Simulation summary

Task: estimate the r2SCAN result for Ba3Sc2ZrO9 (space group P-3m1) (+4.5% biaxial strain in the (11-20) plane).
Answer: cell volume per atom 16 Å³/atom

Q: What does vdW-DF3-opt1 give for ordered Hg0.25Zn0.75S0.5Te0.5 (space group R3m)?
A: The cell volume per atom is 25 Å³/atom.

Task: estimate the PET-OMat-S+D3(BJ) (machine-learned potential) result for hafnium trisulphide (HfS3) (space group P2_1/m) (+3% strain applied along the [100] axis).
Answer: cell volume per atom 20 Å³/atom

Q: What does r²SCAN+rVV10 give for AlSc3O6 (space group R3)?
A: The cell volume per atom is 11 Å³/atom.

Q: What does SOGGA give for ordered In0.5Ga0.5As0.25P0.75 (space group R3m) (P = 1 GPa)?
A: The cell volume per atom is 23 Å³/atom.

Q: What does MACE-MPA-0 (machine-learned potential) give for CsMg4Bi3 (space group P4/mmm)?
A: The cell volume per atom is 35 Å³/atom.

Task: estimate the MS0 result for barium hypomanganate (Ba3Mn2O8) (space group R-3m).
Answer: cell volume per atom 16 Å³/atom
Experiment gives it a volume of 15.53 Å³/atom (295 K, diffraction).

Q: What does HSE06 give for PdPtAgS3 (space group C2/m)?
A: The cell volume per atom is 19 Å³/atom.

Task: estimate the PET-OMat-S (machine-learned potential) result for ZrTaMo2Ge2 (space group P4mm).
Answer: cell volume per atom 17 Å³/atom

Task: estimate the HSE06 result for Ir2PdIn3 (space group P4/mmm).
Answer: cell volume per atom 17 Å³/atom

Q: What does SevenNet-l3i5+D3(BJ) (machine-learned potential) give for Hf2PtSe3STe2 (space group Cm)?
A: The cell volume per atom is 24 Å³/atom.

Task: estimate the HSE06 result for lithium metagallate (LiGaO2) (space group R-3m).
Answer: cell volume per atom 11 Å³/atom
In the lab, LiGaO2 (Pna21) shows a volume of 10.75 Å³/atom (diffraction).

Q: What does PBEsol give for ScAu4Sn (space group P6/mmm)?
A: The cell volume per atom is 19 Å³/atom.

Q: What does PBEsol give for Sc3SbS3 (space group Cm)?
A: The cell volume per atom is 31 Å³/atom.

Q: What does SevenNet-0 (machine-learned potential) give for LaPt2Ge2 (space group I4/mmm)?
A: The cell volume per atom is 20 Å³/atom.

Q: What does HSE06 give for TiGe3O8 (space group C222)?
A: The cell volume per atom is 11 Å³/atom.

Task: estimate the PBEsol result for In3GaP2As2 (space group Amm2).
Answer: cell volume per atom 25 Å³/atom

Task: estimate the MS-B86bl result for AuB3 (space group P-6m2).
Answer: cell volume per atom 9 Å³/atom

Task: estimate the PBEsol result for yttrium monoaluminate (YAlO3) (space group R-3c) (biaxial ε_∥ = +2.4%, (0001) plane).
Answer: cell volume per atom 10 Å³/atom
Experiment gives unstrained YAlO3 (P63/mmc) a volume of 12.34 Å³/atom (diffraction).

Q: What does vdW-DF2 give for Ba2ScAsS6 (space group Fm-3m)?
A: The cell volume per atom is 27 Å³/atom.

Task: estimate the HISS result for Ta2V2Si4SbP3 (space group I4mm).
Answer: cell volume per atom 15 Å³/atom

Task: estimate the PET-MAD-S 1.6 (machine-learned potential) result for RbCdYF6 (space group P312).
Answer: cell volume per atom 20 Å³/atom

Task: estimate the HSE06 result for BaLaAl2O6 (space group Fm-3m).
Answer: cell volume per atom 11 Å³/atom

Q: What does r2SCAN give for Cu4Ag4Ge (space group I4/mmm)?
A: The cell volume per atom is 15 Å³/atom.